SnPtS₃Se (Cm, monoclinic) by r²SCAN+D3(BJ) => lattice parameter a 13.20 Å, cell parameter along the b axis 3.648 Å, cell length c 12.53 Å, D_calc 6.176 g/cm3, mean NN distance 2.456 Å, conventional unit-cell parameter β 119.4 degrees
Cu₂ZnSiSe₃Te (Cm, monoclinic), neutral Se-site vacancy (site 1 of 2), vs. pure elements, 32 atoms/cell by SevenNet-l3i5 (machine-learned potential) => formation energy E_f 2.57 eV
(010)-oriented Hg₂SeTe surface (Pmn2₁, orthorhombic), slab thickness = 9.0 Å by HSE12s => calculated Eg 1.21 eV
(110)-oriented Pt₂ZnSi₂ surface (C2/m, monoclinic), slab thickness = 16.5 Å by optB88-vdW (remark: doubtful: it includes the strain energy of another functional's geometry) => specific surface energy 1.49 J m⁻²
LaNi₆Ge₄ (P-6m2, hexagonal) by r²SCAN+SOC => density of electronic states g(E) within roughly 0.4 eV on either side of the Fermi level 0.576 states/eV per atom
(110)-oriented Co₂Ni₃ surface (I4/mmm, tetragonal), slab thickness = 5.2 Å by PBEsol => total magnetic moment per atom 1.17 μ_B/atom
(10-10)-oriented Ca₆PdBi₂ surface (P-62m, hexagonal), slab thickness = 7.2 Å by PBEsol => density of electronic states g(E) within roughly 0.2 eV on either side of the Fermi level 0.542 states/eV per atom
1T-niobium diselenide, substitutional Ni impurity at the Nb site, substituted fraction x = 1/9 by HSE06 (remark: doubtful: it includes the strain energy of another functional's geometry) => ΔE_sub 2.17 eV
(101)-oriented Ru₂CoAl₃ surface (P4/mmm, tetragonal), slab thickness = 13.9 Å by LDA => work function Φ 4.39 eV
(010)-oriented double perovskite Ca₂NiWO₆ surface, slab thickness = 8.3 Å by r²SCAN+rVV10 => largest local magnetic moment (spin contribution) 1.675 μ_B
ilmenite-type magnesium metagermanate, substitutional Te impurity at the Mg site, substituted fraction x = 1/8 by rev-vdW-DF2 (remark: doubtful: it includes the strain energy of another functional's geometry) => ΔE_sub 8.93 eV
Bi₃SbSe₈ (P1, triclinic) by r²SCAN+D3(BJ) => mean Bi–neighbor distance (5 nearest neighbors) 2.900 Å
Sc2MnFeCGe2 (Cm), (010) surface, 7.3 Å film by PBEsol => specific surface energy 2.23 J m⁻²
L10 FePt (P4/mmm) by TM => density of electronic states g(E) within roughly 0.4 eV on either side of the Fermi level 0.697 states/eV per atom, spin polarisation of the electronic states near the Fermi level -44.31 %, largest local magnetic moment (spin contribution) 3.011 μ_B [observed: ordered moment 2.8 μB (for Fe, by neutron diffraction, on a bulk sample)]
tetragonal Ba-122, substitutional Ca impurity at the Ba site, substituted fraction x = 1/5 by PBEsol => density of electronic states g(E) within roughly 0.4 eV on either side of the Fermi level 0.811 states/eV per atom
(10-11)-oriented SrAs₂O₆ surface (P6₃/mcm, hexagonal), slab thickness = 3.9 Å by HSE03 (remark: doubtful: it includes the strain energy of another functional's geometry) => specific surface energy 0.61 J m⁻²
BaZrP2 (R-3m), neutral Ba vacancy, 28-atom cell, from the pure elements by rev-vdW-DF2 (remark: doubtful: it includes the strain energy of another functional's geometry) => formation energy E_f 3.94 eV
(100)-oriented Pd₅Au₂Zn₂ surface (C2/m, monoclinic), slab thickness = 11.2 Å by vdW-DF3-opt1 => density of electronic states g(E) within roughly 0.2 eV on either side of the Fermi level 0.529 states/eV per atom
Cs3RbK2Bi2 (P3m1), Na substituting for Rb, 1 in 4 by rev-vdW-DF2 (remark: doubtful: it includes the strain energy of another functional's geometry) => ΔE_sub 0.35 eV
tugtupite (Na₄BeAlSi₄O₁₂Cl), neutral Si-site vacancy, vs. pure elements, 46 atoms/cell by r²SCAN+D3(BJ) (remark: doubtful: it includes the strain energy of another functional's geometry) => formation energy E_f 15.93 eV
Ni₅Ge₃ (P6₃/mcm, hexagonal), neutral interstitial Ni, Ni-rich environment, 32 atoms per supercell by MS-B86bl (remark: doubtful: it includes the strain energy of another functional's geometry) => formation energy E_f -0.18 eV
Au₂InSn₃ (P-6m2, hexagonal), neutral In on the Au site (next to 1 Au, 1 In and 6 Sn), vs. pure elements, 36 atoms/cell by r2SCAN (remark: doubtful) => formation energy E_f 0.44 eV
(001)-oriented Au₅Sn₄ surface (I4/m, tetragonal), slab thickness = 4.1 Å by PBEsol => work function Φ 4.31 eV
Si₆C₅Ge (Pm, monoclinic), substitutional N impurity at the C site (site 3 of 5), substituted fraction x = 1/10 by HSE06 => density of electronic states g(E) within roughly 0.4 eV on either side of the Fermi level 0.101 states/eV per atom
(10-10)-oriented ScHf₂Rh₄Zn surface (R-3m, rhombohedral), slab thickness = 6.4 Å by HSE06 => density of electronic states g(E) within roughly 0.2 eV on either side of the Fermi level 0.414 states/eV per atom
BaAsP₂ (P-1, triclinic) by PBEsol => polycrystalline shear wave velocity 2.296 km/s, elastic Debye temperature θD 260.8 K
L12 NbRu3 (Pm-3m), Cr substituting for Ru, 1 in 24 by r2SCAN => density of electronic states g(E) within roughly 0.4 eV on either side of the Fermi level 1.028 states/eV per atom, spin polarisation of the electronic states near the Fermi level 0.35 %, largest local magnetic moment (spin contribution) 2.759 μ_B
Mg₅Pt₆In (Immm, orthorhombic) by r²SCAN+rVV10 (remark: doubtful: it includes the strain energy of another functional's geometry) => formation energy per atom -0.86 eV/atom
Sn₂PtSe₆ (C2/m, monoclinic), freestanding sheet, 1L nanosheet by HSE06 => calculated minimum direct band gap 1.865 eV
(11-20)-oriented UHg₂ surface (P6/mmm, hexagonal), slab thickness = 10.1 Å by MACE-MPA-0 (machine-learned potential) => specific surface energy 0.71 J m⁻²
In₃Ga₂P₄Sb (P1, triclinic), neutral interstitial Ga, periodic cell with 40 atoms by r²SCAN+rVV10 => calculated maximum gap around the Fermi energy 0.847 eV, calculated occupied-unoccupied gap 0.000 eV
In2Te3 (P1), sheet, 1 layer by r²SCAN+D3(BJ) => ionisation energy 5.29 eV